Computed values

We ran PBE on LiScNiSi (F-43m) and found that its calculated band-gap energy is 0.68 eV.
When Ba2Be2SnO6 (R-3m) is calculated with DD-r2SCANH with spin-orbit coupling, the DD-r2SCANH minimum direct gap minus fundamental gap is 0.00 eV.
When CaLuRu2B4 (Pmn21) is calculated with r²SCAN, the V/N is 12.1 Å³ per atom.
We ran PBE on Cr3Rh3SiP2 (P-62m) and found that its V/N is 13.5 Å³ per atom.
When EuTh2As2 (R-3m) is calculated with r²SCAN, the formation enthalpy is -1.12 eV/atom.
When PtAu7In2 (Cmmm) is calculated with r²SCAN, the incompressibility is 146 GPa.
We ran r²SCAN on InBS3 (R-3c) and found that its net magnetic moment μ is 0.00 Bohr magnetons per atom.
We ran HSE06 on BaYCuMnO5 (P4/nmm) and found that its formation enthalpy is -2.35 eV/atom.
We ran r2SCAN+rVV10 on CsNO2 (P3121) and found that its elastic shear modulus is 5 GPa and its E is 13 GPa.
We ran r2SCAN+U+rVV10 on NiInCl3 (P4/mbm) and found that its V/N is 22.1 Å³ per atom.
We ran a fit to the RPA's screening (on r2SCAN's bands) on TlCaCl3 (Cmcm) and found that its screening wavenumber is 1.25 Å⁻¹.
We ran r2SCAN+rVV10 on vacancy-ordered double perovskite Tl2ZrCl6 (Fm-3m) and found that its theoretical density is 4.85 g/cc, its decomposition energy ΔEd (compound minus competing phases) is -81 meV per atom and its atomisation energy per atom is 3.88 eV/atom. Experiment gives it a density of 4.65 g/cm³.
When ZnHfO3 (R-3) is calculated with r²SCAN, the theoretical density is 8.40 g/cc, the decomposition energy ΔEd (compound minus competing phases) is 114 meV per atom and the atomisation energy per atom is 6.09 eV/atom.
When Y2Cu15Al2 (R-3m) is calculated with r²SCAN, the net magnetic moment μ is 0.00 Bohr magnetons per atom.
We ran r2SCAN+rVV10 on Eu3AsBr3 (Pm-3m) and found that its maximum magnetic moment on an individual atom is 6.86 μB, its μ0M is 1.09 T, its abs(P(EF)) is 100 % and its energy change from FM to the most stable non-FM ordering is 16 meV per magnetic atom.
We ran r2SCAN+rVV10 on Ca2BN2(N3) (C2/m) and found that its theoretical density is 2.22 g/cc and its atomisation energy per atom is 5.23 eV/atom.
We ran PBE on Pt2Te3 (R-3m) and found that its V/N is 25.0 Å³ per atom. In the lab, it shows a volume of 23.54 Å³/atom (diffraction).
We ran r²SCAN on KMnF3 (I4/mcm) and found that its formation enthalpy is -3.00 eV/atom.
When Li2ZnB2 (P-6m2) is calculated with PBE, the theoretical density is 2.79 g/cc, the decomposition energy ΔEd (compound minus competing phases) is 89 meV per atom, the atomisation energy per atom is 3.49 eV/atom and the N(EF) is 0.22 per eV per atom.
When PNH2F2 (P21/c) is calculated with r2SCAN+D4, the V/N is 11.6 Å³ per atom. Experiment gives PNH2F2 (P21/c) a volume of 12.36 Å³/atom (diffraction).
We ran PBE on YAl(BO3)2 (R-3) and found that its theoretical density is 3.88 g/cc, its decomposition energy ΔEd (compound minus competing phases) is 17 meV per atom and its atomisation energy per atom is 6.78 eV/atom.
We ran r2SCAN+U on Tl2NiMnCl6 (P4/mbm) and found that its theoretical density is 5.10 g/cc and its decomposition energy ΔEd (compound minus competing phases) is 24 meV per atom.
We ran r²SCAN on LaYCu2Se4 (P3m1) and found that its net magnetic moment μ is 0.00 Bohr magnetons per atom.
When TlBeBr4 (P-3) is calculated with r2SCAN+rVV10, the V/N is 27.8 Å³ per atom.
We ran HSE06 on monoclinic AlNbO4 (C2/m) and found that its calculated smallest valence-to-conduction band separation at the same k-point is 5.47 eV, its theoretical density is 4.36 g/cc and its decomposition energy ΔEd (compound minus competing phases) is -32 meV per atom.
We ran r2SCAN+rVV10 on SnSeS (P63mc) and found that its V/N is 24.8 Å³ per atom.
When NaMn2AsS (I4mm) is calculated with r²SCAN, the net magnetic moment μ is 0.00 Bohr magnetons per atom.
When K2NiSb2 (Cmcm) is calculated with HSE06 with spin-orbit coupling, the minimum direct gap minus fundamental gap from HSE06 with spin-orbit coupling is 0.11 eV and the SOC-induced band gap narrowing (HSE06) is 0.00 eV.
When MnGa2 (P4/mmm) is calculated with r²SCAN, the net magnetic moment μ is 0.00 Bohr magnetons per atom.
We ran r²SCAN on Mg2IrH7 (R-3m) and found that its theoretical density is 4.07 g/cc and its atomisation energy per atom is 3.07 eV/atom.
We ran r²SCAN on VOF (P21/c) and found that its net magnetic moment μ is 0.00 Bohr magnetons per atom.
When CrSn2TaO6 (R3) is calculated with r2SCAN+rVV10, the maximum magnetic moment on an individual atom is 2.37 μB, the μ0M is 0.00 T and the energy change from FM to the most stable non-FM ordering is -2 meV per magnetic atom.